orthorhombic FeNiB₂ (Amm2); r2SCAN meta-GGA; net spin moment: 0.33 μB/atom
CuFe7C2 (P4/mmm); PET-OMat-S (machine-learned potential); V/N: 10.7 Å³/atom
tetragonal Ba₃TaSn₂O₉ (P4/mmm); DFT (PBE); V/N: 15.0 Å³/atom
MnFe2PtNi8 (Pmm2); PET-OMat-S (machine-learned potential); K0: 169 GPa
TaNbN2 (Imm2); DFT (PBE); a-axis length: 2.953 Å; lattice parameter b: 5.776 Å; length of lattice vector c: 5.114 Å; volumetric mass density: 11.49 g/cm3; mean nearest-neighbor separation: 2.233 Å; shortest Nb–X distance (X in the first shell): 2.234 Å
rock-salt BaSe (Fm3̄m); PBE0@PBE; calculated electronic band gap: 3.43 eV [measured: band gap 3.42 eV (NaCl structure, 2 K, indirect, X-Gamma)]
orthorhombic Ga₂Al₂AsN₃ (Fmm2); PET-OMat-S (machine-learned potential); E_form: -0.59 eV per atom
rhombohedral LaLuO₃ (R3̄c); SevenNet-0+D3(BJ) (machine-learned potential) (remark: without LO-TO splitting); highest-frequency Γ mode without LO–TO splitting: 650 cm⁻¹
trigonal SrAl₂Ga₂ (P3̄m1); r2SCAN meta-GGA; E_form: -0.24 eV per atom
hexagonal ReSSe (P6̄m2); PBE+D3(BJ); DOS near EF (about ±0.2 eV): 0.849 states/eV per atom; polycrystalline shear modulus in the Voigt-Reuss-Hill approximation: 30.07 GPa; VRH-averaged elastic modulus E: 70.64 GPa; C11: 82.54 GPa; C12: -6.73 GPa; C13: 26.63 GPa
cubic CuAl₃ (Pm3̄m); rSCAN (remark: doubtful: it includes the strain energy of another functional's geometry); total-energy difference E − E_P3̄m1: -4.02 meV/atom
orthorhombic VNbO₂Se₂ (Cmmm); HSE06 hybrid DFT; net spin moment: 0.00 μB/atom
trigonal ordered MoS₀.₇₅Se₀.₇₅Te₀.₅ (P3m1), +2.4% biaxial strain in the (0001) plane, other dimensions held; PET-OMat-S+D3(BJ) (machine-learned potential); elastic strain energy: 15.62 meV/atom; mean biaxial stress (tension positive): 5.013 GPa
4H-Cu (P6₃/mmc), +0.5% uniaxial strain along [11-20]; DFT (PBEsol); V/N: 11.3 Å³/atom [measured: unstrained Cu (Fm-3m): volume 11.83 Å³/atom (diffraction)]
tetragonal HfSnO₄ (P4̄m2); DFT (PBE); a-axis length: 3.601 Å; length of lattice vector c: 5.415 Å; volumetric mass density: 8.542 g/cm3; mean nearest-neighbor separation: 2.053 Å
cubic NaMnH₃ (Pm3̄m), -1.5% biaxial strain in the (111) plane; DFT (PBE) (remark: not the ground state); net spin moment: 0.00 μB/atom
8H-ZnS (P6₃mc), +2% biaxial strain in the (0001) plane; PBEsol+D3(BJ); reciprocal of the direction-averaged inverse hole effective mass: 0.375 m_0 [measured: unstrained ZnS (phase not stated): hole mass 0.59 m_e]
tetragonal WMoN (I4₁md), +2% uniaxial strain along [110]; DFT (PBEsol); DOS near EF (about ±0.2 eV): 0.606 states/eV per atom; elastic strain energy: 5.802 meV/atom; uniaxial stress σ (positive in tension): 8.033 GPa
hexagonal GaInO₃ (P6₃/mmc), on the lattice of ScInO3; DFT (PBE) (remark: doubtful); static k value: 18.6
cubic Mn₂₁B₆Pb₂ (Fm3̄m); DFT (PBE); a-axis length: 10.76 Å
hexagonal WVSe₄ (P6̄m2), -0.75% uniaxial strain along [1-100]; PBE+D3(BJ); DOS near EF (about ±0.2 eV): 0.259 states/eV per atom; spin polarisation of the electronic states near the Fermi level: -27.82 %; largest on-site spin moment: 0.837 μB; elastic strain energy: 0.596 meV/atom; uniaxial stress σ (positive in tension): -1.237 GPa
BiInSe₃, ultrathin sheet, +3% biaxial strain in its plane; DFT (PBEsol); lowest optical phonon frequency at Γ (imaginary shown as negative): 30.98 cm⁻¹
rhombohedral NaPF₄ (R3̄m); rev-vdW-DF2 (remark: doubtful); effective mass of electrons: 2.31 m_0
monoclinic NbCl₅ (P2₁/c); HSE06 hybrid DFT; calculated electronic band gap: 3.28 eV [measured: NbCl5 (C2/m): band gap 2.7 eV]